Simulation summary

formula; space group; system; functional; remark; calculated band gap Eg [eV]; expt.
MgPb7Se7S; Cm; -; DFT-HSE06; -; 1.05; -
RaAg2SnS4; I222; (010) surface, 3.6 Å film; DFT-r2SCAN; -; 2.36; -
VNi5; Cmmm; (100) surface, 7.0 Å film; OFR2; -; 0.00; -
LiAgPb2Te2F2; P-4m2; -; DFT-r2SCAN; -; 1.19; -
Co2NiAg; P4mm; (110) face, 5.5 Å thick layer; AM05; -; 0.00; -
Cd2STe; I-42d; -; DFT-HSE06; -; 1.62; -
YbTl3; Pm-3m; (111) surface, 8.2 Å film; HSEsol; 4f levels left out; 0.00; -
V4CrMn; P4/mmm; -; DFT-r2SCAN; -; 0.00; -
Cs2TcBr4I2; I4/mmm; (100) face, 11.7 Å thick layer; DFT-HSE06; -; 0.00; -
Sr2Ag2NiO2Se2; I4/mmm; (100) face, 7.9 Å thick layer; PBEsol+DMFT; -; 0.46; -
SrAgCu; -; (11-20) slab, ca. 11 Å thick, outermost silver exchanged for cadmium; HISS; -; 0.00; -
Rb2MgHF3; Immm; (100) surface, 10.1 Å film; DFT-HSE06; -; 4.64; -
CaZrO3; R-3; -; DFT-HSE06; -; 6.56; -
Co3NiB4; Cm; -; DFT-r2SCAN; -; 0.00; -
Y2N; I41/amd; -; DFT (LDA); -; 0.00; -
Co2Cu2Al; I4/mmm; (001) face, 14.2 Å thick layer; HISS; -; 0.00; -
AuSnBi; F-43m; -; vdW-DF-C09; -; 0.00; -
Fe6AlGaB; P-6; -; DFT-r2SCAN; -; 0.00; -
BiSb2GaTe6; P1; isolated sheet, thickness of 2 layers; v2-sregTM; -; 0.60; -
Hf12Ir3Pt; Fm-3; -; DFT-r2SCAN; -; 0.00; -
ZrAgAl; Cmcm; -; r2SCAN-L; -; 0.00; -
NbPdSi; Pnma; -; HISS; -; 0.00; -
ZrPtSSe3; Cm; sheet, 1 layer; sX-LDA; -; 0.89; -
SrCaNCl; R3m; (11-20) surface, 3.7 Å film; DFT-r2SCAN; -; 1.20; -
RuIr; Pmma; (001) surface, 9.4 Å film; HISS; -; 0.00; -
SrAu2Al2; P4/nmm; (100) face, 8.9 Å thick layer; DFT-PBEsol; -; 0.00; -
ScNi2P2; I4/mmm; (100) face, 5.6 Å thick layer; DFT-HSE06; -; 0.00; -
Hf2PtAu; P21/m; (100) surface, 10.2 Å film; DFT-r2SCAN; -; 0.00; -
In3Te2; R-3m; (11-20) surface, 4.3 Å film; HISS; doubtful; 0.34; -
Mg5SSe4; Immm; -; vdW-DF; -; 2.10; -
Ag2CdSiS4; I-42m; (100) face, 11.0 Å thick layer; SCAN+rVV10; -; 1.36; bulk Ag2CdSiS4 (Pmn21): band gap 2.56 eV (powder, diffuse reflectance)
As3Se4; C2/m; -; OFR2; -; 0.00; -